Compound  Symmetry  System  expt.  Theory  Result
fcc Ir  Fm-3m  +3% biaxial strain in the (001) plane  unstrained Ir (Fm-3m): resistivity = 4.71 μΩ cm (wrought metal), resistivity = 5.3 μΩ cm (293 K); unstrained Ir (fcc, Fm-3m): electron–phonon coupling constant = 0.35  r2SCAN  phonon-limited basal-plane resistivity at 300 K 6.174 μΩ-cm; phonon resistivity ρph parallel to c at T = 300 K 6.599 μΩ-cm; electron-phonon coupling constant λ 0.528; electron MFP at 300 K 6.528 nm
Ni2Ta  I4/mmm  -  -  WC  mean density of states in a window of roughly ±0.2 eV centred on EF 0.438 states/eV per atom; average band velocity magnitude at EF 4.203 10⁵ m/s
Al3PAs2  I-4m2  -  -  r2SCAN  directional harmonic mean hole mass ⟨1/mh*⟩⁻¹ 0.298 mₑ
hcp Y  -  -1.5% biaxial strain parallel to (11-20)  unstrained Y (α, P63/mmc): electron–phonon coupling constant = 0.3  r2SCAN  electron-phonon coupling constant λ 0.727; electron MFP at 300 K 2.015 nm
B3 AlP  -  under uniaxial strain of +2% in the [001] direction  unstrained AlP (cubic, F-43m): density = 2.4 g/cm³ (300 K)  PBEsol  calculated density 2.336 g/cm³; mean nearest-neighbour distance 2.374 Å; distance from aluminum to the closest atom in its first coordination shell 2.374 Å; d_max from Al to its first coordination shell 2.374 Å; mean transverse strain ε_trans -0.665 %
rock-salt HfC  -  -  -  MS2  volume 12 Å^3/atom
InGa2N3  I-4m2  -  -  PBEsol  calculated minimum direct band gap 0.684 eV
NaCl-type BaS  -  -  volume = 32.58 Å³/atom (diffraction)  PET-OMAD-S (machine-learned potential)  volume 32 Å^3/atom